Simulation summary

HSE06 gives α-bismuth oxide a calculated smallest direct gap of 3.69 eV, a ρ of 9.08 g cm⁻³ and a formation energy ΔE_cp relative to the most competing phases of 7 meV/atom. In the lab, it shows a density of 9.37 g/cm³ (α (bismite), calculated from unit cell, X-ray density). In the lab, Bi2O3 (β, tetragonal, P-421c) shows a band gap of 2.58 eV. HSE06 predicts that the thallium gallium oxide Tl3Ga5O12 [P2_1] has a calculated smallest direct gap of 1.96 eV and a calculated E_g^SOC of 1.93 eV. HSE06+D3 predicts that MoO2 [P63/mmc] has a volume of 11 Å^3/atom. Experimentally, MoO2 (P21/c) has a volume of 10.83 Å³/atom (diffraction). r2SCAN+rVV10 gives intermetallic Sr3Ag5 [R-3m] a ρ of 5.85 g cm⁻³, a formation energy ΔE_cp relative to the most competing phases of 38 meV/atom, a cohesive energy per atom of 2.93 eV per atom and a density of states at the Fermi level of 0.39 per eV per atom.